Simulation summary

PBEsol gives Cd₇S₂Se₅ in R3̄m, No. 166 a computed energy band gap of 0.0 eV.
As measured, LaAs (Fm-3m) has a volume of 28.72 Å³/atom (diffraction). BLYP gives rock-salt LaAs in Fm-3m an atomic volume of 31 A^3/atom.
PBE predicts that Co₂NiSi₆ in I4/mmm, No. 139 (+1% strain applied along the [110] axis) has a density of states within about 0.2 eV of the Fermi energy of 0.255 states/eV per atom, an E(ε) − E(0) of 0.573 meV atom⁻¹ and a tension-positive uniaxial stress of 1.242 GPa.
PBE+U predicts that SnCSi₂O₈ in Immm, No. 71 has a directionally averaged hole effective mass (harmonic mean) of 1.711 m_0.
PBE gives GaBP₂ in I2₁2₁2₁, No. 24 an atomic volume of 16 A^3/atom.
When CdF2 (Fm-3m) is measured, the electronic permittivity is 2.4 and the refractive index is 1.56 (at 589 nm, 298 K). PBEsol gives cadmium fluoride (CdF₂) in P3₁21, No. 152 a wavenumber of the lowest-lying optical phonon at the Brillouin zone centre (negative if imaginary) of 47.71 cm^-1, an average ε∞ of 3.153, a zero-frequency electronic refractive index (directional average) of 1.776 and an optical anisotropy Δn (ne − no) of 0.004.
PBEsol gives InAl₄P₂As₃ in R3m, No. 160 (+2% strain applied along the [0001] axis) a unit-cell edge length a of 3.992 Å, a lattice parameter c of 50.27 Å, a ρ of 3.659 g/cm³, an average nearest-neighbor distance of 2.447 Å, a shortest P–neighbor distance in the first coordination shell of 2.397 Å and a maximum distance from P to its first-shell neighbors of 2.569 Å.
PBE gives MnPt₃ in P4/mmm, No. 123 (remark: not the ground state) a formation energy of -0.4 eV per atom.
Experiment gives PtGe (Pnma) a formation enthalpy of -91 kJ/mol (by direct synthesis calorimetry). PBE gives MnP-type platinum monogermanide in Pnma, No. 62 a formation energy of -0.5 eV per atom.
vdW-DF-cx predicts that MgGeO₂ in P4mm, No. 99 (remark: doubtful: the cell is unstable against strain in DFT) has an elastic constant C11 of 62.09 GPa, an elastic constant C12 of 99.04 GPa, an elastic constant C13 of 11.81 GPa, an elastic constant C33 of 19.17 GPa and an elastic constant C44 of -10.18 GPa.
PBE0@PBE gives BaPbSr₂Hf₄O₁₂ in I4/mmm, No. 139 (external pressure of 15 GPa) a computed energy band gap of 5.9 eV.
MACE-MPA-0 (machine-learned potential) gives ordered Hg₀.₅Zn₀.₅S in R3m, No. 160 (using the CdZnS₂ cell parameters) an elastic constant C44 of 18.57 GPa, a ν_VRH of 0.347, a vL (polycrystal) of 3.909 km s⁻¹, a vt (polycrystal) of 1.890 km s⁻¹ and a θD from elastic constants of 222.0 K.
In experiments on unstrained ZrSiTe (P4/nmm), the volume is 21.58 Å³/atom (diffraction). PBE+D3(BJ) predicts that zirconium silicon telluride (ZrSiTe) in P4/nmm, No. 129 ((100)-plane biaxial strain: +0.5%) has an atomic volume of 21 A^3/atom.
LDA gives ScIn2P2As in P-6m2 an atomic volume of 26 A^3/atom.
r2SCAN+D3(BJ) predicts that GaAl3P2Sb2 in P-4m2 (+3% biaxial strain in the (001) plane) has an effective mass of electrons of 0.32 m_0.
PET-OMat-S+D3(BJ) (machine-learned potential) predicts that ordered MoS₁.₅Te₀.₅ in P3m1, No. 156 (-0.75% strain applied along the [0001] axis) has an atomic volume of 19 A^3/atom.
HSE06 predicts that a sheet of MoSTe has a computed minimum direct band gap of 1.884 eV.
When Li2O (Fm-3m) is measured, the volume is 8.26 Å³/atom (diffraction). WC predicts that lithium oxide (Li₂O) in Pn3̄m, No. 224 has an atomic volume of 12 A^3/atom.
PBE gives ZrTiO4 in P2/c an effective mass of electrons of 0.74 m_0.
As measured, unstrained ZnSe (F-43m) has an electronic permittivity of 5.7 and a refractive index of 2.4 (at 2500 nm). PBEsol gives zinc-blende ZnSe ((001)-plane biaxial strain: +1%) (remark: doubtful) an average ε∞ of 7.457 and a zero-frequency electronic refractive index (directional average) of 2.731.
WC predicts that ordered Al₀.₇₅In₀.₂₅N in I4/mmm, No. 139 (+2.4% strain applied along the [001] axis) has a computed energy band gap of 2.0 eV.
PBEsol gives La2RuAlO6 in P4/mmm (at 1.5 GPa) a computed energy band gap of 0.0 eV.
r2SCAN+rVV10 predicts that CaHgGeSb2 in P-6m2 (-2.4% biaxial strain in the (0001) plane) has a density of states within about 0.2 eV of the Fermi energy of 0.434 states/eV per atom.
Measurements on FeSi (P213) find a density of 6.1 g/cm³. PBEsol predicts that iron monosilicide (FeSi) in P6₃/mmc, No. 194 (initialized in the wurtzite phase) has a ρ of 4.673 g/cm³, an average nearest-neighbor distance of 2.245 Å, a unit-cell edge length a of 3.917 Å, a lattice parameter c of 4.490 Å and a minimum distance from Fe to any other atom of 2.245 Å.
PBE+U gives Eu₂Tl₂In in Pbam, No. 55 a highest spin magnetic moment among all atomic sites of 6.760 μB.
PBE predicts that ordered Hf₀.₅Zr₀.₅N in R3̄m, No. 166 has a density of states within about 0.2 eV of the Fermi energy of 0.311 states/eV per atom and a ⟨vF⟩ of 8.635 10⁵ m/s.
PBEsol gives Fe₃NiB₄ in Imm2, No. 44 ((010)-plane biaxial strain: +1.2%) an atomic volume of 8 A^3/atom.
PBEsol gives ordered Hf₀.₅Ti₀.₅N in P3m1, No. 156 (-0.5% strain applied along the [11̄00] axis) a unit-cell edge length a of 3.083 Å, a lattice parameter c of 15.02 Å, a ρ of 10.22 g/cm³, an average nearest-neighbor distance of 2.162 Å, a shortest N–neighbor distance in the first coordination shell of 2.120 Å and a maximum distance from N to its first-shell neighbors of 2.231 Å.
LDA predicts that WTeO₆ in P4/mmm, No. 123 (remark: doubtful) has a directionally averaged hole effective mass (harmonic mean) of 1.423 m_0.
revPBE predicts that AuGaAlP₃ in P3m1, No. 156 has a density of states within about 0.2 eV of the Fermi energy of 0.326 states/eV per atom.
rigid-ion Morse (force field) predicts that hexagonal Gd2O3 in P-3m1 has a wavenumber of the lowest-lying optical phonon at the Brillouin zone centre (negative if imaginary) of 89.08 cm^-1.
r2SCAN+SOC gives MgPbSSe in R3m a computed energy band gap of 1.0 eV.